| compound | space group | case | theory | remark | VBM depth below vacuum [eV] | experiment |
|---|---|---|---|---|---|---|
| Cd3SSe2 | Imm2, no. 44 | (010) slab, 19.1 Å thin film | DFT-r2SCAN | - | 6.06 | - |
| Mg2HgZnO4 | Amm2 | (010) surface, 15.9 Å film | DFT-PBE | - | 5.62 | - |
| Si2CGe | R3m, no. 160 | (11-20) slab, 3.4 Å thin film | DFT-PBEsol | - | 4.85 | - |
| In3P2As | P3m1, no. 156 | (11-20) slab, 4.3 Å thin film | PBE+D3(BJ) | - | 5.18 | - |
| HfSn2S5Se | Cm, no. 8 | ultrathin sheet, number of layers: 2 | rev-vdW-DF2 | doubtful | 6.35 | - |
| WTe2 | - | sheet | LAK | - | 4.63 | - |
| SnSb2Te4 | - | sheet | PBE+D3 | - | 4.78 | - |
| KLaTi2O6 | I-42m, no. 121 | (100) slab, 8.2 Å thin film | DFT-PBEsol | - | 6.15 | - |
| ordered ZnS0.5Se0.5 | P3m1, no. 156 | (11-20) slab, 5.9 Å thin film | DFT-PBE | - | 6.00 | - |
| ordered W0.5Mo0.5SSe | Cm, no. 8 | ultrathin sheet, number of layers: 2 | PBE+D3(BJ) | doubtful | 5.13 | - |
| stannic oxide | P3221, no. 154 | (0001) slab, 8.5 Å thin film | DFT-PBE | - | 7.50 | SnO2 (P42/mnm): ionisation energy = 8.6 eV |
| Ga2AlNP2 | P3m1, no. 156 | (11-20) slab, 5.5 Å thin film | DFT-PBEsol | - | 5.31 | - |
| ScBiSb2Te6 | - | ultrathin sheet | DFT-PBEsol | doubtful | 5.38 | - |
| rocksalt tin(II) selenide | - | (001) slab, 6.0 Å thin film | DFT-r2SCAN | - | 4.31 | SnSe (orthorhombic (GeS-type, Pnma)): ionisation energy = 4.92 eV ((100) face, XPS secondary cut-off) |
| ScInN2 | P4/mmm | (110) surface, 11.4 Å film | DFT-PBE | - | 3.63 | - |
| ordered Mg0.5Zn0.5S | R3m, no. 160 | (11-20) slab, 5.8 Å thin film | DFT-PBEsol | - | 6.06 | - |
| Li2HfO3 | C2/m | (100) surface, 4.7 Å film | HSE06@PBE | - | 7.04 | - |
| ordered Zr0.5Hf0.5O2 | P2/c, no. 13 | (001) slab, 10.6 Å thin film | RPBE | - | 5.46 | - |
| orthorhombic antimony(III) selenide | Pnma, no. 62 | ultrathin sheet, number of layers: 1 | r2SCAN+D3(BJ) | - | 5.40 | Sb2Se3 (orthorhombic, Pbnm setting, Pnma): ionisation energy = 5.13 eV ((100) face, XPS valence band edge and secondary electron cut-off) |
| ferroelectric lithium metatantalate | R3c, no. 161 | (11-20) slab, 10.3 Å thin film | RPBE | - | 6.61 | - |
| hexagonal lanthanum(III) oxide | - | (11-20) slab, 3.9 Å thin film | HSE06@PBE | - | 5.12 | - |
| Al2NP | P3m1 | (11-20) surface, 5.2 Å film | DFT-PBE | - | 5.38 | - |
| rutile GeO2 | P42/mnm | (101) surface, 4.8 Å film | HSE06@PBE | - | 9.46 | - |
| strontianite (SrCO3) | Pnma | (001) surface, 4.2 Å film | PBEsol+D3(BJ) | - | 4.69 | - |
| ordered Mg0.5Hg0.5Se | P3m1, no. 156 | (11-20) slab, 6.4 Å thin film | WC | - | 5.82 | - |
| CaBe2CS | P3m1, no. 156 | (11-20) slab, 5.1 Å thin film | DFT-PBEsol | - | 3.39 | - |
| BiSbS3 | Cm, no. 8 | ultrathin sheet, number of layers: 1 | DFT (LDA) | - | 5.98 | - |
| SnSSe | I41md, no. 109 | (110) slab, 7.9 Å thin film | DFT-HSE06 | - | 6.34 | - |
| Li2O | Fm-3m | (111) surface, 7.9 Å film | RPBE | - | 3.70 | - |
| SnZnSe2 | R3m | sheet, 3 layers | DFT (LDA) | doubtful | 4.38 | - |
| magnesium telluride | - | (10-10) thin film, ca. 7 Å thick | PBE+D3(BJ) | - | 5.79 | - |
| ordered SnS0.25Se0.5Te0.25 | Pm, no. 6 | ultrathin sheet, number of layers: 2 | HSE06@PBE | doubtful | 4.66 | - |